Calculated properties

1. rock salt strontium selenide, -0.8% uniaxial strain along [110]: PBE0@PBE theoretical E<sub>g</sub> (direct) 4.380 eV; vs experiment: unstrained SrSe (NaCl structure, Fm-3m): smallest direct gap = 4.47 eV (2 K, at X)
2. boron nitride in F-43m, no. 216, +3.6% uniaxial strain along [001], other dimensions held: non-SCC DFTB (tight binding) theoretical E<sub>g</sub> (direct) 8.403 eV; vs experiment: BN (hexagonal (layered), P63/mmc): smallest direct gap = 6.42 eV (film, 300 K, photocurrent excitation spectroscopy)